DFT results

GGA-PBEsol predicts that BaFCl (P4/nmm) has an ε(0) of 9.

LDA gives SnSiO4 (Cmmm) ([001]–[010] shear strain: +2.25%) an ε(0) of 13.

GGA-PBEsol gives monoclinic yttrium orthoniobate (ε_[001] = +2.25%, uniaxial) an ε(0) of 21.

GGA-PBE predicts that Mg2TiSiO6 (R3) has an ε(0) of 15.

LDA predicts that calcium difluoride (Fm-3m) (ε_biax = -0.5% in the (111) plane) has an ε(0) of 7. Experimentally, unstrained CaF2 (fluorite, Fm-3m) has a static permittivity of 6.76 (at 1 MHz).

GGA-PBEsol gives spinel cadmium gallium oxide (Fd-3m) (ε_biax = -1% in the (001) plane) an ε(0) of 12.

GGA-PBEsol gives ScInN2 (R-3m) (ε_biax = +1.6% in the (0001) plane) an ε(0) of 50.

GGA-PBE predicts that scheelite-type NaO4I (I4_1/a) (at a pressure of 3 GPa) has an ε(0) of 9. Experiment gives NaO4I (scheelite structure, I41/a) at ambient pressure a static permittivity of 6.3 (polycrystal, 298 K).

r²SCAN gives B1 lithium chloride (ε_biax = -1% in the (001) plane) an ε(0) of 12. Measurements on unstrained LiCl (NaCl structure, Fm-3m) find a static permittivity of 11.56 (200 K).

PBE+D3(BJ) gives WMoS2Se2 (Pm) (ε_[100] = +1.5%, uniaxial) an ε(0) of 14.

PBE+D3(BJ) predicts that 2H-plumbous iodide (ε_biax = -1.5% in the (0001) plane) has an ε(0) of 16. As measured, unstrained PbI2 (P-3m1) has a static permittivity of 20.8.

GGA-PBEsol predicts that GaI3O9 (P6_3) has an ε(0) of 10.

GGA-PBE gives w-boron nitride (ε_[1-100] = +1.2%, uniaxial) an ε(0) of 7. Experimentally, unstrained BN (phase not stated) has a static permittivity of 7.1.

GGA-PBEsol predicts that Mg3PAs (Pmm2) (-3% biaxial strain in the (010) plane) (remark: doubtful) has an ε(0) of 13.

GGA-PBEsol predicts that MgS2 (R-3m) ([0001]–[1-100] shear strain: +3%) (remark: doubtful) has an ε(0) of 9.

GGA-PBEsol predicts that MgZnO2 (P3m1) has an ε(0) of 8.

GGA-PBEsol gives wurtzite magnesium telluride (P6_3mc) (ε_biax = -2% in the (11-20) plane) an ε(0) of 8. In experiments on unstrained MgTe (β, wurtzite, P63mc), the static permittivity is 6.1.

GGA-PBEsol gives Na2Be3S4 (P-6m2) (+2.4% biaxial strain in the (0001) plane) an ε(0) of 7.

GGA-PBEsol predicts that GaAl3N4 (Cm) has an ε(0) of 9.

GGA-PBEsol gives hafnium zirconate (P-4m2) (ε_biax = -1.6% in the (001) plane) an ε(0) of 39. When Hf0.5Zr0.5O2 (alloy, Pca21) is measured, the static permittivity is 36 (10 nm film, 1 kHz, zero bias, oxygen-rich (10 s ozone dose), ferroelectric, small-signal capacitance).

GGA-PBE gives SnO2 (P42/nmc) (remark: doubtful) an ε(0) of 135. In experiments on SnO2 (cassiterite, P42/mnm), the static permittivity is 13 (natural mineral, dielectric-liquid separation method).

GGA-PBEsol gives yttrium(III) fluoride (P-3m1) (at a pressure of 12 GPa) an ε(0) of 9. Experimentally, YF3 (Pnma) at ambient pressure has a static permittivity of 15.8 (along c, 295 K, polarized infrared reflectance).

GGA-PBEsol gives NaTaN2 (R-3m) an ε(0) of 393.

GGA-PBE gives Tl2As2HfS6 (P-3) an ε(0) of 22.